{"compound": "TaPdTe5", "space_group": "Cmcm", "expt.": "band gap 0 eV (layered orthorhombic, metallic, no gap)", "method": "HSE06+D3(BJ)", "calculated band gap [eV]": 0.00}
{"compound": "V5GaAl2(100) slab", "space_group": "I4/mmm", "system": "film 5.5 angstroms in thickness", "method": "PBEsol", "work function [eV]": 4.53}
{"compound": "neodymium dioxide(010) slab", "space_group": "C2/m", "system": "film 4.0 angstroms in thickness", "method": "PBEsol", "net moment [μB per atom]": 1.00}
{"compound": "K2CdSiTe4", "system": "slab cut parallel to the (100) plane, film thickness ~13 Å, plane indexed on the ordered lattice, S replacing the outermost Te atoms", "method": "TASK", "calculated band gap [eV]": 2.63}
{"compound": "Al2SSe2", "space_group": "I4_1md", "system": "arsenic substitutional on sulfur (As_{S}), 1/6 substitution", "method": "HSE06", "substitution energy [eV]": 2.31}
{"compound": "BaNiGa2(10-10) slab", "space_group": "R-3m", "system": "film 7.2 angstroms in thickness", "method": "PBEsol", "surface energy [J/m²]": 1.05}
{"compound": "Pt5Al3", "space_group": "Pbam", "system": "silver substitutional on platinum (Ag_{Pt}) (next to 5 Al and 7 Pt), 1/20 substitution", "method": "HSE06", "remark": "doubtful: it includes the strain energy of another functional's geometry", "substitution energy [eV]": 1.53}
{"compound": "α-Sr2VO4", "space_group": "I4/mmm", "system": "(100) surface, 5.7 Å film", "method": "PBEsol", "remark": "doubtful", "work function [eV]": 2.22}
{"compound": "Sr6GeO8", "space_group": "Fm-3m", "system": "indium substitutional on strontium (In_{Sr}), x_In = 8.33%", "method": "r²SCAN", "lattice constant a [Å]": 9.980, "mean distance from the doped site to its 6 nearest neighbours [Å]": 2.468, "change in volume per atom [%]": -1.091}
{"compound": "L12 Pt3Al", "expt.": "Pt3Al (P4/mbm): formation enthalpy -280 kJ/mol, or -0.7255 eV/atom (quoted from the de Boer 1988 and Pretorius 1991 compilations)", "method": "HSE06", "remark": "doubtful: it includes the strain energy of another functional's geometry", "energy of formation [eV per atom]": -0.84}
{"compound": "InGa2AlAs4", "space_group": "I-4", "system": "neutral Ga vacancy (site 1 of 2), 32-atom cell", "method": "r²SCAN", "mean outward shift of the defect site's first shell of neighbours [Å]": -0.096, "largest shift of a host atom [Å]": 0.118}
{"compound": "trinickel boride", "space_group": "P1", "system": "copper substitutional on nickel (Cu_{Ni}) (next to 3 B and 10 Ni), 1/24 substitution", "method": "HISS", "density of states within about 0.4 eV of the Fermi level [states/eV per atom]": 0.390}
{"compound": "Cu2SiS3", "system": "slab cut parallel to the (010) plane, with a thickness of about 11 Å, orientation given in the ordered crystal's own axes", "method": "HSE06", "calculated band gap [eV]": 1.25}
{"compound": "NbRh3(111) slab", "space_group": "Pm-3m", "system": "film 8.9 angstroms in thickness", "method": "HSE06", "density of states within about 0.2 eV of the Fermi level [states/eV per atom]": 0.693}
{"compound": "CrB-type YGe", "space_group": "Cmcm", "system": "(110) surface, 7.9 Å film", "method": "HSE12s+SOC", "work function [eV]": 2.40}
{"compound": "Pb2Ti3O8(110) slab", "space_group": "C2/m", "system": "film 5.3 angstroms in thickness", "method": "r²SCAN+rVV10", "surface energy [J/m²]": 0.83}
{"compound": "Sr2SbBr", "space_group": "R-3m", "system": "tin substitutional on antimony (Sn_{Sb}), 1/7 substitution", "method": "PET-OMat-S (machine-learned potential)", "substitution energy [eV]": 1.81}
{"compound": "Fe5O8", "system": "slab cut parallel to the (110) plane, ~10 Å thick", "method": "PBEsol", "work function [eV]": 5.58}
{"compound": "MgGaNO(100) slab", "space_group": "Pca2_1", "system": "film 8.4 angstroms in thickness", "method": "LDA", "calculated smallest direct gap [eV]": 1.721}
{"compound": "barium titanate", "space_group": "Amm2", "system": "lutetium substitutional on barium (Lu_{Ba}), 1/8 substitution", "method": "HSE06", "remark": "doubtful: a missing or small moment may come from starting with too little spin, or none", "substitution energy [eV]": 0.60}
{"compound": "GeSi11", "space_group": "Fmm2", "system": "indium substitutional on silicon (In_{Si}) (site 6 of 8), 1/33 substitution", "method": "DD-r²SCANH", "calculated gap between filled and empty levels [eV]": 0.000}
{"compound": "Pt3Ag2", "space_group": "I4/mmm", "system": "(110) surface, 7.8 Å film", "method": "HSE06", "calculated band gap [eV]": 0.00}
{"compound": "AuAg12Sn3", "space_group": "Amm2", "system": "neutral tin-on-silver antisite (Sn_{Ag}) (site 6 of 7), 32-atom supercell, referenced to the pure elements", "method": "HSE06", "remark": "doubtful: it includes the strain energy of another functional's geometry", "defect formation energy [eV]": 0.15}
{"compound": "Nb3Mo3PtAl", "space_group": "R3", "system": "neutral molybdenum-on-niobium antisite (Mo_{Nb}), 32-atom host supercell", "method": "PBEsol", "density of states within about 0.4 eV of the Fermi level [states/eV per atom]": 1.042}
{"compound": "Nb2VIr5", "space_group": "Amm2", "method": "PBEsol", "energy of mixing from V3Ir5 and Nb3Ir5 in the Amm2 structure [meV/atom]": -23.96, "Poisson's ratio (Hill average)": 0.276, "longitudinal speed of sound in a polycrystal [km/s]": 5.563, "transverse speed of sound in a polycrystal [km/s]": 3.095, "elastic Debye temperature [K]": 419.9}
{"compound": "Ca2IrPt3Al4", "space_group": "C222", "method": "r²SCAN", "density of states within about 0.4 eV of the Fermi level [states/eV per atom]": 0.388}
{"compound": "ordered Ba0.5Sr0.5O2", "space_group": "Cmmm", "method": "LDA", "calculated band gap [eV]": 2.27}
{"compound": "YScInN3", "space_group": "P4/nmm", "method": "HSE06", "energy of formation [eV per atom]": -1.17}
{"compound": "Lu2Ni2In", "space_group": "P4/mbm", "system": "mercury substitutional on indium (Hg_{In}), 1/6 substitution", "method": "r²SCAN", "lattice constant a [Å]": 7.242, "lattice constant c [Å]": 3.530, "mean distance from the doped site to its 14 nearest neighbours [Å]": 3.167, "change in volume per atom [%]": -0.228}
{"compound": "Ga3Al2P3Sb2", "space_group": "Imm2", "method": "optPBE-vdW", "mean electron mass [electron masses]": 0.32}
{"compound": "Co2NiAl5", "space_group": "R-3m", "system": "mercury substitutional on aluminum (Hg_{Al}) (site 3 of 3), x_Hg = 5%", "method": "r²SCAN", "density of states within about 0.4 eV of the Fermi level [states/eV per atom]": 0.620, "spin polarisation near the Fermi level [%]": -51.63, "net spin moment of the cell [μB]": 16.59, "largest spin moment on one atom [μB]": 1.792}
{"compound": "Mg2RuGa(10-10) slab", "space_group": "P6_3/mmc", "system": "film 3.7 angstroms in thickness", "method": "optB88-vdW", "work function [eV]": 3.48}